Simulation summary

When AuCN (P6mm, no. 183) is calculated with r2SCAN+rVV10, the V/N is 16.2 Å^3/atom.
We ran r2SCAN+rVV10 on Na2MgSnSe4 (Pmn21, no. 31) and found that its calculated density is 3.54 g cm⁻³ and its cohesion energy is 3.32 eV per atom.
When CdPoO3 (Cc, no. 9) is calculated with PBEsol, from the elastic constants, the compressional wave speed in the polycrystal is 3.52 km s⁻¹, the S-wave velocity V_S of the polycrystalline aggregate is 1.36 km s⁻¹ and the elastic Debye temperature is 168 K.
We ran HSE on Fe2MoO4 (P4122, no. 91) and found that its calculated direct band gap is 1.37 eV and its calculated density is 5.77 g cm⁻³.
When RbCeTe2 (R-3m) is calculated with GGA-PBE, the largest atomic magnetic moment is 1.02 μB, the net magnetization is 0.07 T and the E(lowest non-FM order) − E(FM) is 0.0 meV per magnetic atom.
In the lab, MnSO4 (Cmcm) shows an ordered moment of 4.8 μB (for Mn, 4.2 K, neutron powder diffraction). We ran r2SCAN+U on MnSO4 (I41/a, no. 88) and found that its largest atomic magnetic moment is 4.31 μB, its net magnetization is 0.00 T and its E(lowest non-FM order) − E(FM) is -2 meV per magnetic atom.
We ran r²SCAN on CsRbCuP (P21/m, no. 11) and found that its V/N is 31.1 Å^3/atom.
We ran r2SCAN+U+rVV10 fit to orders on VF4 (Cmce, no. 64) and found that its magnon band width W_mag (fit to spin configurations) is 33 meV, its θ_CW (fit to energies of magnetic configurations) is -67 K and its spin-wave speed c from a spin model fitted to the energies of magnetic orderings is 13.5 km s⁻¹.